Calculated properties

Within LDA, rhombohedral GaIn2LuO6 in R3, rhombohedral is found to have a cell volume per atom of 11.7 Å3/atom.
ScInN2 in R-3m (-2.4% biaxial strain in the (0001) plane) was studied in PET-OMat-S (machine-learned potential), where its ΔE vs. the undeformed cell equals 18.21 meV/atom and its average of the two in-plane principal stresses (tension taken as positive) equals -10.27 GPa.
monoclinic Zn2MgO3 in C2, monoclinic (C2 order with 50% unlike pairs) was studied in GGA-PBE, where its formation enthalpy equals -1.84 eV atom⁻¹.
Within LDA, a sheet of BiSbSe3 (remark: doubtful) is found to have an IP of 5.84 eV.
tetragonal HgLi2SiTe4 in I-42m, tetragonal was studied in SevenNet-0 (machine-learned potential), where its cell volume per atom equals 31.0 Å3/atom.
cubic Na3YCl6 (sodium yttrium chloride) in Fm-3m, cubic was studied in PBE0@PBE, where its theoretical Eg^dir equals 5.920 eV.
monoclinic MoWTaSi6 in Cm, monoclinic (+3% shear strain between [100] and [010]) was studied in GGA-PBE, where its mean density of states in a window of roughly ±0.2 eV centred on EF equals 0.252 states/eV per atom.
CdMg4O5 in I-4m2 (+1.6% biaxial strain in the (001) plane, other dimensions held) was studied in r²SCAN, where its electron effective mass equals 0.40 mₑ.
SnTe in Fm-3m (on the lattice of GeTe) was studied in GGA-PBEsol, where its avg. NN distance rNN equals 2.952 Å and its mean distance between the tin site and the 6 closest atoms equals 2.952 Å.
monoclinic ordered Ga0.5Al0.5Sb in Cm, monoclinic (+2% biaxial strain in the (001) plane) was studied in r2SCAN+rVV10, where its mean density of states in a window of roughly ±0.2 eV centred on EF equals 0.377 states/eV per atom.
Within LDA, rhombohedral HfPbLa2O6 in R-3, rhombohedral is found to have a theoretical Eg^dir of 2.558 eV.
Within optB88-vdW, monoclinic Al3Cu in C2/m, monoclinic is found to have a cell volume per atom of 15.2 Å3/atom.
Within MACE-MPA-0 (machine-learned potential), tetragonal PtFe4 in I4/mmm, tetragonal is found to have a cell volume per atom of 12.8 Å3/atom.
orthorhombic TiTa5C6 in Cmmm, orthorhombic (+1.5% uniaxial strain along [100]) was studied in GGA-PBEsol, where its cell volume per atom equals 10.9 Å3/atom.
Within r2SCAN+rVV10, tetragonal NbZrN2 in P4/mmm, tetragonal (+1% biaxial strain in the (001) plane) is found to have a theoretical band gap of 0.00 eV.
Al3Mn in Pm-3m was studied in GGA-PBEsol, where its mass density equals 4.061 g cm⁻³, its avg. NN distance rNN equals 2.698 Å, its a-axis length equals 3.816 Å and its mean distance between the aluminum site and the 12 closest atoms equals 2.698 Å. As measured, Al3Mn (phase not stated) has a density of 3.896 g/cm³ (X-ray).
Within HSE06@PBE, zinc-blende magnesium telluride is found to have a theoretical Eg^dir of 3.240 eV. Experimentally, it has a band gap of 3.6 eV.
Within GGA-PBEsol, CoTa2O6 in P42/mnm (spins ferromagnetic) is found to have a formation enthalpy of -2.43 eV atom⁻¹.
tetragonal PbSnTe2 in P4/nmm, tetragonal was studied in GGA-PBEsol, where its theoretical Eg^dir equals 0.218 eV.
CuZnO2 in P3m1 was studied in revPBE, where its cell volume per atom equals 12.4 Å3/atom.
GaN (gallium nitride) was studied in GW (G0W0 from PBE), where its theoretical band gap equals 2.91 eV. Experiment gives GaN (P63mc) a band gap of 3.4 eV (2H).
Within r²SCAN, a two-dimensional (2D) nanosheet of ordered InSe0.75S0.25 (+2.4% biaxial strain in its plane) (remark: doubtful) is found to have an electron affinity of 4.57 eV.
Within SevenNet-0 (machine-learned potential), cubic CaLi6Cl8 in Fm-3m, cubic is found to have a formation enthalpy of -1.97 eV atom⁻¹.
SnSSe in C2/m (-2% uniaxial strain along [010]) was studied in r²SCAN, where its theoretical band gap equals 0.85 eV. Experimentally, SnSSe (alloy, P-3m1) has a band gap of 1.59 eV (nanostructure, diffuse reflectance).
Within GGA-PBEsol, tetragonal Pt6CoNi in P4mm, tetragonal (remark: not the ground state) is found to have a mean density of states in a window of roughly ±0.4 eV centred on EF of 1.433 states/eV per atom and a max. atomic spin moment ms of 2.034 μB.
orthorhombic W4Ti3 in Fmmm, orthorhombic was studied in r2SCAN+rVV10 (remark: doubtful: it includes the strain energy of another functional's geometry), where its formation enthalpy equals 0.02 eV atom⁻¹.
Within WC, a two-dimensional (2D) nanosheet of ordered GaTe0.25Se0.25S0.5 (remark: doubtful) is found to have an IP of 5.18 eV.
GaAlBi2 in R3m was studied in GGA-PBE (remark: doubtful), where its mean density of states in a window of roughly ±0.2 eV centred on EF equals 0.053 states/eV per atom.
Within GGA-PBEsol, trigonal Ta5ZrC6 in P-3m1, trigonal (+1% uniaxial strain along [11-20]) is found to have a mean density of states in a window of roughly ±0.4 eV centred on EF of 0.298 states/eV per atom, a ΔE vs. the undeformed cell of 1.725 meV/atom and a σ (uniaxial, tension positive) of 4.904 GPa.
tetragonal Au3Se2 in P-421m, tetragonal was studied in PET-OMat-S (machine-learned potential) (remark: without LO-TO splitting), where its top zone-centre optical mode equals 168 cm^-1.
Within PBE+U, monoclinic Mn5SbFe2O12 in Cm, monoclinic is found to have a formation enthalpy of -1.83 eV atom⁻¹.
tetragonal Sn2Ag3Ni3 in P-4m2, tetragonal was studied in LDA, where its cell volume per atom equals 14.6 Å3/atom.